Task: estimate the SCAN result for HfTaC2 (P2/m, monoclinic) (P2/m atomic arrangement).
Answer: computed bandgap energy 0.00 eV

Task: estimate the r2SCAN meta-GGA result for ordered Hf0.25Zr0.75N (R-3m, rhombohedral).
Answer: D(E) averaged from about 0.2 eV below to about 0.2 eV above E_F 0.288 states/eV per atom

Task: estimate the EAM (force field) result for Mo5Ag (P2/m, monoclinic) (-2% [001] uniaxial strain).
Answer: mean atomic volume 16.0 Å^3/atom

Q: What does DFT (PBEsol) give for Mg4Ag3Au (Im-3m, cubic) (-2.25% isotropic strain within the (001) plane) (remark: doubtful: the k-mesh, or the interpolation on it, may be too coarse)?
A: The total energy per atom referenced to zero strain is 4.364 meV per atom.

Task: estimate the DFT (PBEsol) result for TiTaC2 (R-3m, rhombohedral).
Answer: lattice parameter a 3.097 Å, unit cell dimension c 15.12 Å, density 10.03 g/cc and average nearest-neighbor distance 2.181 Å

Q: What does PW91 give for layered perovskite Sr2RuO4 (+3% isotropic strain within the (100) plane) (remark: doubtful)?
A: The magnetic moment is 0.00 μ_B/atom.

Task: estimate the r2SCAN meta-GGA result for GeSi11 (P3m1).
Answer: direction-averaged hole mass m_h (harmonic mean) 0.246 m_e

Task: estimate the DFT (PBE) result for ordered SnS1.25Se0.75 (Cm, monoclinic).
Answer: computed smallest direct gap 0.566 eV
In the lab, SnS1.25Se0.75 (alloy, P-3m1) shows an optical gap of 1.71 eV (300 K, piezoreflectance).

Q: What does MACE-MPA-0 (machine-learned potential) give for MnB2VO6 (R-3) (+2.25% shear strain between [11-20] and [1-100])?
A: The total energy per atom referenced to zero strain is 1.216 meV per atom and the shear stress σ_s is 1.774 GPa.

Q: What does DFT (PBE) give for Au2PbP2 (Cmcm, orthorhombic) (+1.5% isotropic strain within the (001) plane)?
A: The D(E) averaged from about 0.2 eV below to about 0.2 eV above E_F is 0.324 states/eV per atom.

Q: What does CHGNet 0.3.0+D3(BJ) (machine-learned potential) give for Zr2SnSiO8 (I-4m2, tetragonal) (+1% isotropic strain within the (001) plane)?
A: The total energy per atom referenced to zero strain is 2.202 meV per atom and the half-trace of the in-plane stress tensor (compression negative) is 2.741 GPa.

Task: estimate the PET-OMat-S (machine-learned potential) result for GeSc2Te4 (I-4m2, tetragonal).
Answer: lowest optical phonon frequency at Γ (imaginary shown as negative) -50.17 cm⁻¹

Task: estimate the DFT (PBE) result for CaSmCo3As2 (Pmma, orthorhombic).
Answer: lattice parameter a 9.174 Å, lattice constant b 3.939 Å and unit cell dimension c 6.774 Å

Q: What does PET-OMat-S (machine-learned potential) give for FePtPdNi (Pmmm, orthorhombic) (+1% [001] uniaxial strain)?
A: The total energy per atom referenced to zero strain is 0.686 meV per atom and the uniaxial normal stress (compression negative) is 1.587 GPa.

Task: estimate the PBE+D3(BJ) result for AlCl3 (C2/m, monoclinic) (-1% [010] uniaxial strain).
Answer: total (electronic + ionic) dielectric constant 5.6

Task: estimate the DFT (PBE) result for InGaAlSb3 (P3m1) (+1.5% biaxial strain in the (0001) plane) (remark: without LO-TO splitting).
Answer: maximum zone-center phonon frequency (no LO-TO splitting) 298 cm⁻¹